Computed values

Q: What does PBE0@PBE give for a two-dimensional (2D) nanosheet of Pt2SnS2Te3Se (+1.2% uniaxial strain along the shortest lattice vector) (remark: doubtful)?
A: The VBM depth below vacuum is 6.08 eV.

Q: What does PET-OMAD-S (machine-learned potential) give for Sc3ZrN4 in Pm-3m?
A: The mean atomic volume is 11.3 Å³/atom.

Q: What does PET-OMAD-S+D3(BJ) (machine-learned potential) give for AsPS3 in C2/m?
A: The bulk modulus K is 33 GPa.

Q: What does optB88-vdW give for BiNbSe4 in P-6m2?
A: The mean atomic volume is 26.2 Å³/atom.

Task: estimate the PBEsol result for Sn6Cu5Au in P-3m1.
Answer: electronic density of states near the Fermi level (within about 0.4 eV) 0.320 states/eV per atom

Task: estimate the r²SCAN result for AgO in P4_2/mmc (+1.6% biaxial strain parallel to (001)).
Answer: mean atomic volume 14.7 Å³/atom
Experiment gives unstrained AgO (C2/c) a volume of 13.31 Å³/atom (diffraction).

Task: estimate the LDA result for CdZnTe2 in P-4m2 (+1.2% biaxial strain parallel to (001)).
Answer: calculated lowest direct band-gap energy E_dir 0.865 eV

Q: What does PBE give for WTaC2 in P4/mmm (+2.4% biaxial strain parallel to (001))?
A: The electronic density of states near the Fermi level (within about 0.2 eV) is 0.409 states/eV per atom, the Fermi-surface average of vF is 8.314 10⁵ m/s and the half-trace of the in-plane stress tensor (compression negative) is 18.09 GPa.